triclinic AlGa<sub>4</sub>NP<sub>4</sub> in P1, No. 1, -2.4% biaxial (001) strain at constant perpendicular cell length by DFT-PBEsol → CBM effective mass 0.33 m_0
tetragonal Y<sub>3</sub>AgO in P4/mbm, No. 127 by DFT-r2SCAN → theoretical VBM–CBM gap 0.00 eV
tetragonal Cs<sub>2</sub>GeBr<sub>4</sub> in I4/mmm, No. 139 by DFT-PBEsol → Hill-averaged shear modulus G<sub>H</sub> 7.68 GPa, modulus of elasticity (Hill average) 20.16 GPa, c<sub>11</sub> 42.35 GPa, c<sub>12</sub> 5.76 GPa, c<sub>13</sub> 8.04 GPa
orthorhombic InAl<sub>3</sub>NSb<sub>3</sub> in Pmm2, No. 25 by DFT-PBEsol (remark: doubtful: the cells may differ in a second way, such as a distortion that only some of them made, so their differences needn't come from the stated change) → theoretical VBM–CBM gap 0.00 eV
monoclinic Fe<sub>7</sub>Ni<sub>3</sub> in C2/m, No. 12, [001] axis strained uniaxially by -1% by DFT-PBEsol → DOS within ~0.2 eV of E<sub>F</sub> 1.246 states/eV per atom, spin polarization near the Fermi level -2.19 %, largest atomic spin magnetic moment 2.299 μB, strain-induced change in total energy 0.469 meV atom⁻¹, uniaxial stress (tension positive) -1.268 GPa
rhombohedral Sc<sub>4</sub>FeZnAlGa in R3m, No. 160 by PBEsol+DMFT → largest persistent d-electron local moment in the paramagnet 0.523 μB, largest unscreened (instantaneous) d-shell local moment 1.815 μB, mass enhancement m*/m 1.205
orthorhombic CoCuO<sub>4</sub> in Cmmm, No. 65, using the IrCuO<sub>4</sub> cell parameters by DFT-r2SCAN → total magnetic moment per atom 0.66 Bohr magnetons per atom
cubic K<sub>2</sub>ZrTaS<sub>6</sub> in Fm-3m, No. 225 by MACE-MPA-0 (machine-learned potential) → minimum optical phonon frequency ω<sub>min</sub> at the Γ point (imaginary modes negative) -57.49 cm^-1
rhombohedral V<sub>3</sub>Mo<sub>3</sub>Sb<sub>2</sub> in R32, No. 155 by SevenNet-l3i5 (machine-learned potential) (remark: without LO-TO splitting) → ω<sub>max</sub>(Γ) 228 cm^-1
InCrFCl2 in P4/mmm, spins parallel by DFT (LDA) → total magnetic moment per atom 0.80 Bohr magnetons per atom
triclinic C<sub>6</sub>H<sub>5</sub>FN<sub>2</sub> in P-1, No. 2 by r²SCAN+D3(BJ) → formation energy per atom -0.20 eV per atom
orthorhombic carbon dioxide (CO<sub>2</sub>) in Pbcn, No. 60, at a pressure of 4.5 GPa by HSE06+D3 → longest C–neighbour distance in the first coordination sphere 1.160 Å, ΔV/V -24.01 %
rhombohedral trinickel tetraselenide (Ni<sub>3</sub>Se<sub>4</sub>) in R-3m, No. 166 by rev-vdW-DF2 → atomic volume 17.2 Å3/atom; vs measured: Ni3Se4 (C2/m): volume 16.79 Å³/atom (diffraction)
hexagonal InGaTe<sub>3</sub> in P6<sub>1</sub>, No. 169 by DFT-HSE06 → theoretical VBM–CBM gap 1.48 eV
tetragonal Y<sub>2</sub>IrZn in P4/mmm, No. 123 by SevenNet-l3i5 (machine-learned potential) → Hill-averaged shear modulus G<sub>H</sub> 23.26 GPa, modulus of elasticity (Hill average) 63.86 GPa, c<sub>11</sub> 110.0 GPa, c<sub>12</sub> 75.58 GPa, c<sub>13</sub> 68.42 GPa, c<sub>33</sub> 108.2 GPa
anticotunnite lithium oxide, [001] axis strained uniaxially by -1.5% by PBEsol+D3(BJ) (remark: doubtful: the differences between the cells may be largely numerical noise or rounding) → CBM effective mass 0.77 m_0